DFT results

## Ta2CuB2 (P4/mbm)
r2SCAN results
ρ: 13.14 g/cm³
decomposition energy ΔE_d (compound minus competing phases): 159 meV atom⁻¹
energy of cohesion: 6.99 eV/atom
electronic DOS g(E_F): 0.24 per eV per atom

## Li2PtO2 (Immm)
r2SCAN results
net magnetic moment μ: 0.00 Bohr magnetons per atom

## Al6TcO12 (R-3)
HSE06 results
mean atomic volume: 8.8 Å³/atom

## Sr3Au2O4 (C2/m)
r2SCAN results
calculated band gap E_g: 1.40 eV

## Ba2ReO3N (I4mm)
r2SCAN results
mean atomic volume: 15.8 Å³/atom

## Sr3Nb2CS4 (C2/c)
r²SCAN+rVV10 results
remark: the magnetic order is undecided
largest atomic magnetic moment: 0.05 μ_B
magnetic polarization J: 0.00 T
absolute spin polarisation at the Fermi level: 1 %

## CuAuGe (Cmcm)
r2SCAN results
net magnetic moment μ: 0.00 Bohr magnetons per atom

## PdInF5 (C2)
r2SCAN results
calculated minimum direct band gap: 1.51 eV

## Cs2NiFeO4 (P2221)
the RPA on the spins' coupling (on r²SCAN+U's orbitals) results
RPA energy gain of ferromagnetic over antiparallel alignment: -346 meV per magnetic atom

## Y2MnMoO6 (P21/c)
r²SCAN+U results
net magnetic moment μ: 0.30 Bohr magnetons per atom

## CsZr3F13 (R-3m)
r²SCAN+rVV10 results
mean atomic volume: 15.4 Å³/atom

## Cu3As2 (Ibam)
r²SCAN+rVV10 results
formation energy per atom: 0.05 eV/atom

## zinc dichloride (ZnCl2) (R-3m)
r²SCAN+rVV10 results
mean atomic volume: 20.9 Å³/atom
expt.: ZnCl2 (P21/c): volume 25.10 Å³/atom (diffraction)

## Be13Si2P6 (I-43m)
r2SCAN results
ρ: 2.20 g/cm³
decomposition energy ΔE_d (compound minus competing phases): 100 meV atom⁻¹
energy of cohesion: 3.92 eV/atom

## Nb3Rh2As2 (I4/mmm)
r²SCAN+rVV10 results
formation energy per atom: -0.41 eV/atom

## Sb2Po2S (R-3m)
r²SCAN+D4 results
mean atomic volume: 31.4 Å³/atom

## Ag3CdFe3F14 (R-3m)
HSE06 results
calculated band gap E_g: 1.69 eV

## HfSi3 (Pmma)
r2SCAN results
formation energy per atom: -0.31 eV/atom

## PbHf3O8(111) (P-42m)
r2SCAN results
remark: perhaps lowered by a distortion
specific surface energy: 1.28 J/m²

## Ga2RuO6 (C2/m)
r2SCAN results
formation energy per atom: -1.29 eV/atom

## Hf2ON2 (P1)
evGW0 from r²SCAN results
evGW0 direct band gap: 3.57 eV

## Ba2Ag4O3 (Cmcm)
r2SCAN results
net magnetic moment μ: 0.00 Bohr magnetons per atom

## Sr2RuIO6 (P-1)
r2SCAN results
remark: the magnetic order is undecided
net magnetic moment μ: 0.10 Bohr magnetons per atom

## FeV2S4(20-1) (C2/m)
r2SCAN results
specific surface energy: 0.37 J/m²

## BiP2O6F (P21/m)
r²SCAN+rVV10 results
ρ: 4.60 g/cm³
decomposition energy ΔE_d (compound minus competing phases): 11 meV atom⁻¹
energy of cohesion: 5.02 eV/atom

## MnScTiO5 (P21)
r²SCAN+U results
mean atomic volume: 10.9 Å³/atom

## Mg7VO8 (R-3m)
r²SCAN+U results
shear modulus: 132 GPa
elastic modulus (E): 313 GPa

## Bi2NiS5 (R-3m)
r²SCAN+rVV10 results
calculated band gap E_g: 0.00 eV

## BiGeTe3(0001) (P-31m)
r²SCAN+rVV10 results
valence band maximum below the vacuum level: 5.25 eV

## Ni2Pd11InTe4 (P4/mmm)
PBEsol results
largest atomic magnetic moment: 0.58 μ_B
magnetic polarization J: 0.00 T
absolute spin polarisation at the Fermi level: 0.00 %
energy of the lowest non-ferromagnetic order relative to the ferromagnetic state: -8 meV per magnetic atom

## Al2Nb8V5Te24 (R-3m)
r²SCAN+rVV10 results
mean atomic volume: 26.6 Å³/atom

## Mg3Ti2O6 (C2/m)
r²SCAN+U results
largest atomic magnetic moment: 0.65 μ_B
magnetic polarization J: 0.00 T
energy of the lowest non-ferromagnetic order relative to the ferromagnetic state: -28 meV per magnetic atom